Computed values

Calculations on La2S3Se2TeTl3Y [P1] with PBEsol yield an average volume per atom of 29.3 Å3/atom.

Calculations on MoP2V [Pmc2_1] with PBEsol yield an average volume per atom of 13.5 Å3/atom.

With r²SCAN+rVV10, we obtain for CdGaNi [Amm2] an average volume per atom of 16.7 Å3/atom.

Calculations on S3Se2Sn6Te [C2] with HSE06 (remark: doubtful: the cells may differ in a second way, such as a distortion that only some of them made, so their differences needn't come from the stated change) yield an average volume per atom of 27.4 Å3/atom.

Calculations on Al3As2Sb [I-4m2] with LDA yield an average volume per atom of 24.3 Å3/atom.

Calculations on Ge2LaMnPd [I-4m2] (external pressure of 10 GPa) with BEEF-vdW yield an average volume per atom of 18.1 Å3/atom.

Calculations on CdPbSb4Sn2 [I-4] with PBEsol yield an average volume per atom of 37.2 Å3/atom.

With LDA, we obtain for Ge2MoSi2Ti [Amm2] (ε_[001] = +2%, uniaxial) an average volume per atom of 14.2 Å3/atom.

With PET-OMat-S (machine-learned potential), we obtain for Mn3Pd [Pm-3m] an average volume per atom of 13.1 Å3/atom.

With PET-OMat-S (machine-learned potential), we obtain for LiAlTe2 (lithium aluminum ditelluride) [P3m1] an average volume per atom of 27.0 Å3/atom.

Measurements on Sb2S3 (Pnma) find a volume of 24.37 Å³/atom (diffraction). With PET-MAD-S 1.6+D3(BJ) (machine-learned potential), we obtain for stibnite (antimony(III) sulfide) an average volume per atom of 24.5 Å3/atom.

In the lab, PtSb2 (Pa-3) shows a volume of 22.28 Å³/atom (diffraction). Calculations on PtSb2 (platinum diantimonide) [Fm-3m] with r2SCAN yield an average volume per atom of 23.9 Å3/atom.

Calculations on ordered Ga0.75Al0.25P0.75As0.25 [Amm2] with r²SCAN+SOC yield an average volume per atom of 20.9 Å3/atom.

When unstrained AuTi (Pm-3m) is measured, the volume is 17.23 Å³/atom (diffraction). With r²SCAN+rVV10, we obtain for B19 AuTi martensite ((001)-plane biaxial strain: +0.5%) an average volume per atom of 16.7 Å3/atom.

With LDA, we obtain for BrK2NaO [P4/mmm] an average volume per atom of 23.1 Å3/atom.

Calculations on Mg2PdSr [R3m] with PBEsol yield an average volume per atom of 26.2 Å3/atom.

Calculations on ScIn2AlN4 [Cmmm] (-1% uniaxial strain along [001]) with PBEsol yield an average volume per atom of 11.2 Å3/atom.

Calculations on ordered Ta1.5Nb1.5Pt [R32] with TM yield an average volume per atom of 17.1 Å3/atom.

With r²SCAN+D3(BJ), we obtain for Cu2O4Sr [I4_1/a] an average volume per atom of 11.8 Å3/atom.

With SevenNet-0 (machine-learned potential), we obtain for SeSnSrTe [Pmm2] an average volume per atom of 34.7 Å3/atom.

With r2SCAN, we obtain for RbK2LaI6 [R3] an average volume per atom of 51.6 Å3/atom.

Calculations on Mg2Zn2S3Te [R3m] with r2SCAN yield an average volume per atom of 23.4 Å3/atom.

Calculations on GeMoSi [P3_212] with MACE-MPA-0 (machine-learned potential) yield an average volume per atom of 14.4 Å3/atom.

Calculations on AuSc4Zn3 [P4/mmm] with r2SCAN yield an average volume per atom of 18.6 Å3/atom.

Calculations on SeTe2 [P1] ((001)-plane biaxial strain: +1%) with r²SCAN+D3(BJ) yield an average volume per atom of 32.3 Å3/atom.

Calculations on InF (indium(I) fluoride) [P4/nmm] with r²SCAN+rVV10 yield an average volume per atom of 18.8 Å3/atom.

Calculations on ordered Zn2Se0.5S0.5Po [I-4] (ε_[110] = +1%, uniaxial) with PET-MAD-S 1.6 (machine-learned potential) yield an average volume per atom of 25.9 Å3/atom.

Calculations on Co2Mo [Cmcm] (external pressure of 20 GPa) with r²SCAN+rVV10+SOC yield an average volume per atom of 11.0 Å3/atom.

Experimentally, SrCO3 (Pnma) has a volume of 12.84 Å³/atom (diffraction). With PBEsol, we obtain for SrCO3 (strontium carbonate) [R3m] an average volume per atom of 12.6 Å3/atom.

Calculations on CGeV2 [R3m] with PBEsol yield an average volume per atom of 11.5 Å3/atom.

With LDA, we obtain for AlGa2P3 [P3m1] an average volume per atom of 19.8 Å3/atom.

Calculations on Al3PdTi2 [R-3m] with HISS yield an average volume per atom of 15.7 Å3/atom.